Formula & Space group & System & Theory & Remark & Result & experiment \\
\hline
In₇Te₁₀ & R32 & - & vdW-DF2 & - & theoretical widest gap near the Fermi level 0.809 eV; theoretical gap between filled and empty levels 0.809 eV & - \\
LiLa₂AuO₂Se₂ & P-4m2 & - & mBJ & - & theoretical widest gap near the Fermi level 1.890 eV; theoretical gap between filled and empty levels 1.890 eV & - \\
InGaAl₄As₆ & P3m1 & - & hybrid DFT (HSE06) & - & theoretical widest gap near the Fermi level 1.381 eV; theoretical gap between filled and empty levels 1.381 eV & - \\
CdAt2 & R-3m & - & PBEsol+SOC & - & theoretical widest gap near the Fermi level 0.476 eV; theoretical gap between filled and empty levels 0.476 eV & - \\
GaAl₄As₂Sb₃ & Cm & P at the Sb position (next to 4 Al), 1 in 18 & r²SCAN+D3(BJ)-ATM & - & theoretical widest gap near the Fermi level 1.050 eV; theoretical gap between filled and empty levels 1.050 eV & - \\
K₃Cu₃As₂ & R-3m & neutral K vacancy defect (14-fold site), 32-atom cell & DFT-LDA & - & theoretical widest gap near the Fermi level 1.171 eV; theoretical gap between filled and empty levels 0.000 eV & - \\
Sr₂HgGe & Fm-3m & - & hybrid DFT (HSE06) & - & theoretical widest gap near the Fermi level 0.232 eV; theoretical gap between filled and empty levels 0.232 eV & - \\
Sn2Ge6Se7Te & Cm & - & TPSSh & - & theoretical widest gap near the Fermi level 0.968 eV; theoretical gap between filled and empty levels 0.968 eV & - \\
Rb₂CuF₅ & P4/mmm & neutral F vacancy defect (5-fold site), 32-atom cell & HISS & doubtful & theoretical widest gap near the Fermi level 2.720 eV & - \\
elpasolite-type K₂LiFeF₆ & Fm-3m & neutral Li vacancy defect, 40-atom cell & hybrid DFT (HSE06) & - & theoretical widest gap near the Fermi level 3.699 eV; theoretical gap between filled and empty levels 0.000 eV; net spin moment of the cell 19 μB; largest spin moment on one atom 4.335 μB & - \\
Ba3CaFe2O9 & P-3m1 & - & hybrid DFT (HSE06) & - & theoretical widest gap near the Fermi level 2.218 eV; theoretical gap between filled and empty levels 2.218 eV; largest spin moment on one atom 2.708 μB & - \\
ordered Ga₀.₂₅Al₀.₇₅N & I-42m & - & DD-RSH-CAM & - & theoretical widest gap near the Fermi level 5.523 eV; theoretical gap between filled and empty levels 5.523 eV & Ga0.25Al0.75N (alloy, wurtzite, P63mc): band gap 5.25 eV (film, 300 K, deep-UV photoluminescence) \\
Bi4V2O11 & P-1 & neutral O vacancy (site 4 of 6), 34-atom cell & hybrid DFT (HSE06) & - & theoretical widest gap near the Fermi level 2.883 eV; theoretical gap between filled and empty levels 2.883 eV & - \\
CdHgZn₂Te₄ & Cm & Al at the Hg position, 1 in 4 & hybrid DFT (HSE06) & - & theoretical widest gap near the Fermi level 1.147 eV; theoretical gap between filled and empty levels 0.000 eV & - \\
CsNiC₂N₂Cl & I4/mmm & - & DFT (PBEsol) & - & theoretical widest gap near the Fermi level 0.633 eV; theoretical gap between filled and empty levels 0.633 eV & - \\
wurtzite MgTe & P63mc & Sr substituting for Mg, 1 in 24 & DD-r²SCANH & - & theoretical widest gap near the Fermi level 4.080 eV; theoretical gap between filled and empty levels 4.080 eV & undoped MgTe (β, wurtzite, P63mc): band gap 3.49 eV (direct) \\
Mg3Cd4S6Se & Cm & Au substituting for Cd (site 1 of 4), 1 in 8 & DFT-LDA & - & theoretical widest gap near the Fermi level 1.157 eV; theoretical gap between filled and empty levels 0.000 eV & - \\
Y7AuO12 & C2/c & far pair & PBE0 & - & theoretical widest gap near the Fermi level 2.478 eV; theoretical gap between filled and empty levels 2.478 eV; net spin moment of the cell 4 μB; largest spin moment on one atom 0.925 μB & - \\
YAlGeO5 & Pbam & N substituting for O (next to 2 Ge), 1 in 20 & r²SCAN0 & - & theoretical widest gap near the Fermi level 3.455 eV; theoretical gap between filled and empty levels 3.371 eV; net spin moment of the cell 1 μB; largest spin moment on one atom 0.696 μB & - \\
InAl₂P₂Sb & Cm & N at the P position (next to 3 Al and 1 In), 1 in 12 & hybrid DFT (HSE06) & - & theoretical widest gap near the Fermi level 1.034 eV; theoretical gap between filled and empty levels 1.034 eV & - \\
tetragonal BaMoO₄ & - & Ge at the O position, 1 in 16 & DFT (PBEsol) & - & theoretical widest gap near the Fermi level 1.624 eV; theoretical gap between filled and empty levels 0.758 eV & undoped BaMoO4 (scheelite, I41/a): optical gap 4.5 eV (powder, ball-milled 5 h at 500 rpm, crystallite size 24 nm, UV-Vis absorption) \\
BaSi2 & P4332 & - & HISS & - & theoretical widest gap near the Fermi level 0.537 eV; theoretical gap between filled and empty levels 0.537 eV & BaSi2 (phase not stated): band gap 1.3 eV (indirect, approximate) \\
YSc₆InN₈ & C2/m & O at the N position (next to 4 Sc and 2 Y), 1 in 16 & hybrid DFT (HSE06) & - & theoretical widest gap near the Fermi level 1.546 eV; theoretical gap between filled and empty levels 0.000 eV & - \\
thortveitite-type Sc₂Si₂O₇ & - & Nb at the Sc position, 1 in 6 & r²SCAN+rVV10 & - & theoretical widest gap near the Fermi level 3.439 eV; theoretical gap between filled and empty levels 0.593 eV & - \\